Simulation summary

Calculations on the (100) surface of CaMnSb2 [P4/nmm] (4.3 Å film) with HISS (remark: not the ground state) yield a calculated E_g of 0.0 eV.
With DFT-HSE06, we obtain for the (110) facet of PdPt4Ti5 [P4/mmm, tetragonal] (5.9 Å thin film) a calculated E_g of 0.0 eV.
Calculations on the (10-10) surface of Sc3Pt2Ga3 [P-62m] (6.1 Å film) with HSE12 yield a calculated E_g of 0.0 eV.
With DFT-HSE06, we obtain for the (100) facet of InMg2NaSe4 [I-42m, tetragonal] (6.2 Å thin film) a calculated E_g of 2.3 eV.
Calculations on the (100) facet of CuGe2P3 [Imm2, orthorhombic] (7.6 Å thin film) with rev-vdW-DF2 yield a calculated E_g of 0.0 eV. Measurements on bulk CuGe2P3 (phase not stated) find a band gap of 0.9 eV (298 K).
Calculations on the (11-20) facet of Cu2CeLiP2 [P-3m1, trigonal] (4.0 Å thin film) with optPBE-vdW (remark: doubtful: so small a gap may close between the k-points) yield a calculated E_g of 0.0 eV.
Calculations on YIr2O6 [P-31m, trigonal] with HISS (remark: doubtful: this method may have relaxed the cell to another structure than the given one) yield a calculated E_g of 0.0 eV.
With DFT-HSE06, we obtain for the (100) surface of MoCo2Pt [I-4m2] (5.5 Å film) a calculated E_g of 0.0 eV.
With PBEsol+DMFT, we obtain for PdPtNiTe6 [P312] a calculated E_g of 0.0 eV.
With DFT-HSE06, we obtain for PdScSi [Pnma, orthorhombic] a calculated E_g of 0.0 eV. Measurements on PdScSi (Pnma) find a band gap of 0 eV (a metal, no gap).
With DFT-HSE06, we obtain for Ni3CoZr2Ge3 [Amm2, orthorhombic] a calculated E_g of 0.0 eV.
With DFT (LDA), we obtain for Sn6SSe5 [C2/m, monoclinic] a calculated E_g of 0.0 eV.
With DFT-HSE06, we obtain for the (11-20) facet of AgSrP [P63/mmc, hexagonal] (4.4 Å thin film) a calculated E_g of 1.0 eV.
Calculations on Cu2CdI4 [Fmm2] with r2SCANh yield a calculated E_g of 2.5 eV.
Calculations on the (11-20) facet of dilead trioxide [R-3, rhombohedral] (5.8 Å thin film) with DFT-HSE06 yield a calculated E_g of 2.1 eV.
Calculations on the (10-10) facet of Al2Co3Mo3 [R32, rhombohedral] (6.0 Å thin film) with DFT-HSE06 yield a calculated E_g of 0.0 eV.